First-principles data

formula  symmetry  system  theory  calculated smallest direct gap [eV]  expt.
KO4Cl  Pnma  (001) surface, 11.2 Å film  PBE0@PBE  8.197  bulk KO4Cl (Pnma): band gap = 6.0 eV (approximate value)
RbCl  Pm-3m  (110) surface, 11.0 Å film  PBEsol+D3  4.704  bulk RbCl (Fm-3m): band gap = 8.3 eV
ordered Sn$_{0.5}$Ge$_{0.5}$Se  Pmc2$_1$, #26  -  GGA-PBEsol  0.824  -
low cristobalite (silicon dioxide)  -  (001) facet, 8.9 Å thick layer  HSE  5.258  bulk SiO2 (P42/mnm): optical gap = 8.75 eV (single crystal, 290 K, optical absorption threshold)
CuPt-ordered GaAs$_{0.5}$Sb$_{0.5}$  R3m, #160  (11$\bar{2}$0) facet, 10.4 Å thick layer  PBE+D3(BJ)  0.558  bulk GaAs0.5Sb0.5 (alloy, F-43m): band gap = 0.81 eV
As1 Ga3 P2  Cm, #8  -  PBE0@PBE  2.767  -
ZrO2  P42/nmc  (100) surface, 5.4 Å film  HSE  4.140  ZrO2 (tetragonal, P42/nmc): smallest direct gap = 5.87 eV (film, nanostructure, 5 nm layers in Al2O3 nanolaminate, Al2O3 absorption subtracted, optical transmission and reflection)
InGaSSe  R3m  sheet, 2 layers  WC  1.065  -